Calculated properties

formula	space group	theory	cell volume per atom [Å3/atom]	experimental value
Y5ScZn4	#47	DFT-r2SCAN	24.1	-
CdNp2F11	#72	r2SCAN+U	16.5	-
RbSrAsCl6	#149	r2SCAN+rVV10	32.5	-
C12H8CuN5S2	#2	r2SCAN+rVV10	11.4	-
Na2AgPbF8	#65	DFT-r2SCAN	14.9	-
palladium diacetate	#11	r2SCAN+rVV10	10.8	volume = 11.56 Å³/atom (293 K, diffraction)
Sc3AsSe2	#12	DFT-r2SCAN	20.5	-
V5W11	#123	DFT-r2SCAN	15.0	-
Sr3CaAu	#8	DFT-r2SCAN	42.7	-
MoRu	#65	DFT-r2SCAN	14.6	-
KBe2GaF8	#12	DFT-r2SCAN	13.2	-
Tl3ErBr6	C2	r2SCAN+rVV10	37.4	-
LaZn6	#62	DFT-r2SCAN	17.3	-
K2SnCl4F2	C2/m	r2SCAN+rVV10	23.7	-
DyMn2	#63	DFT-r2SCAN	19.4	-
La5Al2	Ibam	DFT-r2SCAN	31.5	-